First-principles data

1. Mg3Pd2Cu (P4/mmm, tetragonal): PET-OMAD-S (machine-learned potential) energy of formation -0.48 eV/atom
2. HfTeSe (C2/m, monoclinic), pressure: 4 GPa: r²SCAN+D3(BJ) density of states within about 0.2 eV of the Fermi level 0.100 states/eV per atom
3. SrO (P63/mmc): HSE06 hybrid DFT calculated band gap 4.53 eV; vs observed: SrO (Fm-3m): band gap = 5.8 eV
4. Hf2Al (P-62m, hexagonal): PET-MAD-S 1.6 (machine-learned potential) elastic constant C44 63.71 GPa, Poisson's ratio (Hill average) 0.293, longitudinal speed of sound in a polycrystal 3.919 km/s, transverse speed of sound in a polycrystal 2.119 km/s, elastic Debye temperature 257.0 K
5. BaScMg2In2 (P-3m1): HSE06 hybrid DFT density of states within about 0.2 eV of the Fermi level 0.526 states/eV per atom, shear modulus (Hill average) 27.14 GPa, Young's modulus (Hill average) 65.90 GPa, elastic constant C11 87.67 GPa, elastic constant C12 29.13 GPa, elastic constant C13 13.79 GPa
6. CrGaNbVO8 (Cm, monoclinic): DFT (PBEsol) net moment 0.25 μB/atom
7. LiNaZnS2 (C2/c, monoclinic): DFT (PBEsol) lowest optical phonon at the zone centre (negative if imaginary) 60.60 cm⁻¹, mean electronic relative permittivity 3.914, long-wavelength refractive index (mean over directions) 1.978
8. Mg2PAs3 (Cmc21): MS-PBEl energy of formation -0.26 eV/atom
9. Cs3RbAu2P2 (Pm, monoclinic): WC hole mass (harmonic mean over directions) 0.992 m_e
10. AlSb: r2SCAN meta-GGA (remark: without LO-TO splitting) top optical phonon 314 cm-1; vs observed: highest zone-centre phonon = 319 cm⁻¹ (infrared reststrahlen reflectivity)
11. ZrNbN2 (P4/mmm, tetragonal): r2SCAN meta-GGA (remark: doubtful: the cell and its end members may not have kept one structure) energy of mixing from ZrN and NbN in the Fm-3m structure 17.33 meV/atom
12. ScCu2Ga (P4/mmm, tetragonal): rev-vdW-DF2 density of states within about 0.2 eV of the Fermi level 0.439 states/eV per atom, mean Fermi velocity 5.393 10⁵ m/s